Simulation summary

- ORb6Te2 in #225, on the lattice of Cs6OTe2: HSE06 calculated direct band gap 1.825 eV
- rutile O2Pb, -2.4% biaxial strain in the (100) plane: HSE06 calculated direct band gap 0.971 eV, energy difference ΔE with respect to the unstrained lattice 8.731 meV per atom, average in-plane stress (tensile positive) -4.351 GPa
- SrCaBi4O8 in Cm, +2.4% biaxial strain in the (100) plane: LDA calculated direct band gap 2.599 eV
- BaO10Si2Sr5 in #42, -3.6% biaxial strain in the (001) plane: GW (G0W0@r²SCAN) calculated direct band gap 5.720 eV
- S3Se2TeZn6 in #156, +1.5% biaxial strain in the (0001) plane: r2SCAN calculated direct band gap 0.876 eV
- Cd2O4Sn in #55, +2.4% biaxial strain in the (100) plane, other dimensions held: GW (G0W0@r²SCAN) calculated direct band gap 1.443 eV
- Au5Ba2S6Y in #12: HSE06 calculated direct band gap 1.745 eV
- Ba3Sc2Cu2O5S2 in I4/mmm, -2.25% uniaxial strain along [001], other dimensions held: GAM calculated direct band gap 2.150 eV [expt.: unstrained Ba3Sc2Cu2O5S2 (I4/mmm): band gap = 3.27 eV (powder, diffuse reflectance)]